LDA predicts that Co1 Cu1 Ni1 (space group P3m1, trigonal) (at 12 GPa) has a magnetic moment per atom of 0.63 μB/atom.
optB88-vdW gives Ag2 Ir5 (space group I4/mmm, tetragonal) (remark: doubtful: it includes the strain energy of another functional's geometry) an enthalpy of formation of 0.13 eV atom⁻¹.
GW (G0W0 from r2SCAN) predicts that Ca5 Se1 Te4 (space group C2/m, monoclinic) has a computed band gap of 3.22 eV.
N12 predicts that Co1 Ge1 Mo1 (space group Pnma, orthorhombic) has a density of states within about 0.4 eV of the Fermi energy of 0.938 states/eV per atom.
rev-vdW-DF2 gives Br1 Li1 O2 (space group Cmcm, orthorhombic) (on the lattice of LiO2Cl) a Debye temperature from elastic wave velocities of 324.7 K.
LDA predicts that Cr1 Mn1 Ni6 (space group P4/mmm, tetragonal) has a magnetic moment per atom of 0.70 μB/atom.
r²SCAN gives Mn5 Si2 (space group C2/m, monoclinic) (remark: doubtful) a cell volume per atom of 11.4 A^3/atom. In experiments on Mn5 Si2 (P41212), the volume is 12.35 Å³/atom (diffraction).
SevenNet-0+D3(BJ) (machine-learned potential) predicts that In2 Se4 Zn1 (space group R3m, rhombohedral) (remark: without LO-TO splitting) has a highest phonon wavenumber at q = 0 (without LO–TO splitting) of 221 cm^-1.
GGA-PBEsol gives V2CoNi2Si4 (space group P3m1) an a-axis length of 3.764 Å, a c lattice constant of 9.692 Å, a ρ of 5.452 g/cm³ and an average nearest-neighbor distance of 2.325 Å.
HISS gives Co4 Sn1 U1 (space group F-43m, cubic) a density of states within about 0.2 eV of the Fermi energy of 0.476 states/eV per atom.
TPSSh gives Li4BaAs2 (space group R-3m) a computed band gap of 1.14 eV.
MACE-MPA-0 (machine-learned potential) gives Mn1 Ni4 V5 (space group P4/mmm, tetragonal) an enthalpy of formation of -0.14 eV atom⁻¹.